Calculated properties

compound  space group  system  method  remark  result  lab value
CoNiSi4 (11-20)  R-3m  3.8 Å thin film  PET-OMat-S (machine-learned potential)  -  surface formation energy 1.45 J/m^2  -
SnSiC2  P3m1  Al substituting for Sn (site 1 of 3), 1 in 9  DFT-PBEsol  -  a-axis length 3.297 Å; cell length c 16.39 Å; mean distance between the dopant and its 4 nearest neighbours 1.987 Å; per-atom volume change ΔV/V0 -1.651 %  -
rock-salt YN  Fm-3m  (001) surface, 7.4 Å film  WC  -  calculated lowest direct bandgap 0.250 eV  bulk YN (Fm-3m): smallest direct gap 1.45 eV (powder, optical absorption edge)
NbWTe4  P-6m2  neutral Nb interstitial, 24-atom cell, from the pure elements  rev-vdW-DF2  -  formation energy 1.19 eV  -
SnGe2SeTe2 (11-20)  P3m1  8.4 Å thin film  rSCAN  -  calculated band gap 0.76 eV  -
tantalum(IV) sulfide (TaS2)  -  two-dimensional structure  DFT-PBE  doubtful  mean density of states in a window of roughly ±0.4 eV centred on EF 0.607 states/eV per atom  -
B2 nickel monoaluminide (110)  -  14.2 Å thin film  DFT-PBEsol  -  mean density of states in a window of roughly ±0.2 eV centred on EF 0.482 states/eV per atom  -
HgZnSeTe  R3m  -  SevenNet-l3i5 (machine-learned potential)  -  C44 12.73 GPa; Hill-averaged Poisson ratio 0.337; longitudinal acoustic velocity (polycrystalline average) 3.069 km s⁻¹; polycrystalline transverse sound velocity 1.522 km s⁻¹; Debye characteristic temperature from elastic data 163.6 K  -
MgZn5S2Se3Te  Pm  -  MACE-MPA-0 (machine-learned potential)  -  volume per atom 24.0 Å³ per atom  -
lead(II) oxalate (PbC2O4)  P-1  -  HSE06@PBE  -  calculated band gap 4.11 eV  -
BiSi2TaO8 (100)  I-4m2  10.3 Å thin film  HSE06@PBE  -  calculated lowest direct bandgap 3.863 eV  -
hexagonal hafnium diboride (11-20)  -  9.4 Å thin film  r2SCAN+rVV10  -  vacuum work function 4.38 eV  HfB2 (P6/mmm): work function 3.6 eV (298 K)
B3NP2  Imm2  (100) surface, 6.0 Å film  LAK  -  CBM depth below vacuum 4.42 eV  -
Zr2BC (10-10)  R-3m  3.9 Å thin film  DFT-PBE  -  surface formation energy 2.51 J/m^2  -
germanium carbide (GeC)  -  neutral missing Ge atom in a sheet, 32-atom supercell, C-rich conditions  DFT-PBEsol  -  formation energy 9.78 eV  -
ordered NbAs0.5P0.5 (010)  Imm2  5.1 Å thin film  DFT-PBE  -  vacuum work function 4.39 eV  -
BeGeAs2 (11-20)  P3m1  3.8 Å thin film  DFT-PBEsol  -  surface formation energy 0.64 J/m^2  -
t-elemental selenium  -  biaxially strained by +1.6% in the (0001) plane  DFT-PBEsol  -  a-axis length 4.123 Å; cell length c 5.068 Å  unstrained Se (P3121): a = 4.366, c = 4.954 Å (powder, X-ray diffraction reference card)
K4ZnP2  R-3m  (11-20) surface, 11.2 Å film  HSE06@PBE  -  calculated lowest direct bandgap 1.237 eV  -
monoclinic hafnium dioxide (010)  P2_1/c  7.8 Å thin film  DFT (LDA)  -  calculated band gap 2.23 eV  bulk HfO2 (monoclinic, P21/c): band gap 5.7 eV
ordered PtS0.4Se1.6  P-3m1  -  GFN1-xTB (tight binding)  -  mean density of states in a window of roughly ±0.4 eV centred on EF 0.318 states/eV per atom  -
Sn2SiGeO8  Immm  -  DFT (LDA)  -  effective mass of electrons 0.20 m_e  -
vacancy-ordered double perovskite rubidium hexachlorostannate(IV)  -  neutral antisite Cl on the Sn sublattice, periodic cell with 36 atoms  HSE06@PBE  -  calculated energy of the lowest unoccupied state relative to the highest occupied state 1.389 eV; net spin magnetization integrated over the cell 1 μB; largest atomic spin magnetic moment 0.183 μB  -
GaVS4 (110)  Cmcm  16.9 Å thin film  DFT-PBEsol  -  avg. NN distance rNN 2.158 Å; geometric slab thickness excluding atomic radii 15.57 Å; shortest interatomic contact 2.041 Å  -